1. PtTe (space group R-3m): r2SCAN+rVV10 upper limit of the phonon spectrum 181 1/cm, first moment of the normalized phonon density of states 121 1/cm, Debye temperature ΘD based on the mean phonon frequency ⟨ω⟩ 232 K, largest gap in the phonon spectrum 32 1/cm, energy of zero-point lattice vibrations 22.5 meV atom⁻¹, cV(298 K) 0.150 kJ/(kg K)
2. BaS5Sn2 (space group Pccn), for T = 600 K: r2SCAN+rVV10 cubic-to-harmonic force ratio in percent at classical thermal displacements 26, percentage contribution of four-phonon processes to the scattering of heat-carrying phonons 11, percent of lattice heat conduction due to interband phonon tunneling 24
3. CuIn3La3Pt2 (space group P-62m): r2SCAN meta-GGA electron-phonon coupling parameter λep 0.40, relative contribution of the three lowest phonon branches to λ 18 %, SC transition temperature (Tc) 0.20 K, anisotropic superconducting transition temperature 0.21 K, McMillan superconducting critical temperature 0.23 K, Allen–Dynes Tc 0.23 K
4. Ag2BaSe4Sn (space group I222), for T = 300 K: r2SCAN+rVV10 κ_lat 0.53 W/m-K, lattice contribution to thermal conductivity in the isotopically pure limit 0.53 W/m-K, lattice thermal conductivity at a crystallite size of 100 nm 0.45 W/m-K, lattice contribution to the thermal diffusivity 0.37 mm²/s, constant-volume heat capacity 1.44 MJ/(m³ K), specific-heat-weighted anharmonic phonon linewidth in percent of frequency 7.1 [measured: thermal conductivity 0.5 W/(m K) (300 K, total thermal conductivity)]